With r2SCAN, we obtain for a (010) slab of HfNb2TiO8 (Imm2) (10.1 Å film) (remark: doubtful: a label or description may not fit the structure that was computed) a work function of 4.2 eV. With PBEsol, we obtain for SrCuCo2F8 (Cmmm) an E_f of -2.1 eV per atom. Calculations on C substituting for Si in Ti5Si3 (P63/mcm) (1 in 12) with PBEsol yield a substitution energy of 1.9 eV. With HSE06+D3, we obtain for a sheet of WMo3Se4Te4 (Cm) (2 layers) a calculated direct gap E_g,dir of 1.238 eV. With r2SCAN, we obtain for neutral V_Ti in B2 BeTi (64-atom cell) a mean outward NN displacement Δr around the defect of -0.461 Å and a maximum host-atom displacement Δr_max of 0.461 Å. With PET-OMat-S (machine-learned potential), we obtain for Cu substituting for Zn (site 3 of 3) in Hg3Zn3S4Se2 (Pmm2) (1 in 6) a substitution energy of 1.4 eV. With TM, we obtain for a (11-20) slab of ZrAuIn (P63mc) (11.4 Å film) (remark: doubtful: it includes the strain energy of another functional's geometry) a surface energy σ of 1.8 J/m². Calculations on a (101) slab of Mn2NiAl3 (P4/mmm) (8.0 Å film) with HISS yield a density of states within about 0.2 eV of the Fermi energy of 0.289 states/eV per atom, a degree of spin polarisation around E_F of 2.93 % and a highest spin magnetic moment among all atomic sites of 4.397 Bohr magnetons. Calculations on neutral V_C in Y2FeZnC (P4/mmm) (30-atom cell, from the pure elements) with LDA (remark: doubtful: it includes the strain energy of another functional's geometry) yield an E_f of 2.2 eV. As measured, undoped LaVO4 (monoclinic monazite, P21/c) has a band gap of 3.5 eV (powder). Calculations on Ti_La in m-LaVO4 (1 in 4) with HSE06 (remark: doubtful) yield a calculated largest energy gap near the Fermi level of 2.364 eV. With vdW-DF-cx, we obtain for a (100) slab of Ca6GaAl (I4/mmm) (7.9 Å film) a work function of 2.1 eV. Calculations on a neutral Ni vacancy in TiRuNiAl (F-43m) (32-atom cell) with HSEsol yield a density of states within about 0.4 eV of the Fermi energy of 0.399 states/eV per atom.